As measured, unstrained SrTiO3 (I4/mcm) has a volume of 11.84 Å³/atom (diffraction). At the PBEsol+U level, tetragonal SrTiO3 in I4/mcm (+2% uniaxial strain along [001]) shows a volume of 12 A^3/atom.

At the GFN1-xTB (tight binding) level, In5P4As in #8 shows a volume of 27 A^3/atom.

According to vdW-DF-C09, zinc-blende SnGe (under 4 GPa) has a volume of 27 A^3/atom.

At the DFT (PBE) level, Ti3SeS2 in #187 (-1% axial strain in the [0001] direction) shows a volume of 16 A^3/atom.